Simulation summary

crystal; space group; system; functional; remark; result; measured
B2 CoHf; -; -; DFT (PBE); not the ground state; total magnetic moment per atom 0.0 μ_B/atom; -
CoF₂ (cobalt difluoride); P4₂/mnm; (001) plane strained biaxially by -1.5%; DFT (PBE); -; maximum spin magnetic moment on a single atom 2.629 Bohr magnetons; unstrained CoF2 (rutile, P42/mnm): ordered moment = 2.57 μB (powder, for Co, neutron diffraction)
YScIn₂Al₂N₆; P3m1; uniaxial strain ∥ [0001]: +1%; DFT (r2SCAN); -; theoretical lowest direct bandgap 2.332 eV; -
Sc₂InN₃; P3̄m1; (0001) plane strained biaxially by +2.4%; DFT (PBE); -; lattice strain Δd/d0 of the (0001) planes -1.167 %; -
TaWMo2S8; Pmm2; +3.6% uniaxial strain along [100], other dimensions held; PBE+D3(BJ); -; theoretical Eg 0.0 eV; -
Al₂NP; R3m; -; DFT (PBEsol); without LO-TO splitting; maximum zone-center phonon frequency (no LO-TO splitting) 639 cm⁻¹; -
BAlSb₂; P4̄m2; -; DFT (PBE); -; volume per atom 24 Å³ per atom; -
AsNbO₄; Pna2₁; uniaxial strain ∥ [001]: +2.4%; DFT (PBEsol); -; "length of lattice vector a 5.432 angstrom; unit cell dimension b 4.873 angstrom; unit-cell edge length c 12.10 angstrom; ρ_calc 4.808 g cm⁻³; nearest-neighbor distance averaged over all atoms 1.859 angstrom; smallest first-neighbour distance of niobium 1.849 angstrom"; -
TiMo2C3; P-6m2; +1.5% biaxial strain in the (0001) plane; DFT (PBE); -; theoretical Eg 0.0 eV; -
Cd₂I₃Cl; R3̄m; +1.6% biaxial strain parallel to (0001), zero out-of-plane strain; PBE+D3(BJ); -; theoretical lowest direct bandgap 1.952 eV; -
Mn2Ni2N; Cmmm; -; PW91; -; total magnetic moment per atom 1.2 μ_B/atom; -
Zn₄S₃Se; P3m1; -; DFT (PBE); -; directionally averaged hole effective mass (harmonic mean) 0.385 m0; -